DFT results

Within r2SCAN+D3(BJ), Al₄AsP₃ [R3m, #160] is found to have a direction-averaged hole mass mh (harmonic mean) of 0.363 m0. Li2GaF5 [P4/mmm] was studied in HISS (remark: without LO-TO splitting), where its ω_max(Γ) equals 706 cm^-1. half-Heusler FeSbTa [F4̄3m, #216] ((111) in-plane biaxial strain of +1.6%) was studied in HSE, where its calculated VBM–CBM gap equals 1.6 eV. As measured, unstrained FeSbTa (F-43m) has a band gap of 0.53 eV (room-temperature FTIR reflectance). Within vdW-DF, ScSeF [C2/m] is found to have a calculated VBM–CBM gap of 1.8 eV. TaZrCrRu [P4mm] was studied in HSE (remark: without LO-TO splitting), where its ω_max(Γ) equals 266 cm^-1. Ni₃Si₂Zn [P6/mmm, #191] was studied in GGA-PBEsol, where its lowest zone-centre optic mode frequency (negative when imaginary) equals 72.23 cm^-1, its phonon-limited basal-plane resistivity at room temperature equals 38.20 μΩ-cm, its c-axis electron-phonon resistivity at room temperature equals 6.774 μΩ-cm, its λe-ph equals 0.299 and its conduction-electron mean free path at room temperature equals 7.311 nm. Within PET-OMAD-S+D3(BJ) (machine-learned potential), AlGaSSe [P3m1, #156] ((0001) in-plane biaxial strain of -1%) is found to have a strain energy of 1.706 meV atom⁻¹ and a mean in-plane stress (negative in compression) of -1.298 GPa. Zr6PtSb2 [P-62m] (+3.6% biaxial strain in the (11-20) plane) was studied in r²SCAN (remark: without LO-TO splitting), where its ω_max(Γ) equals 215 cm^-1.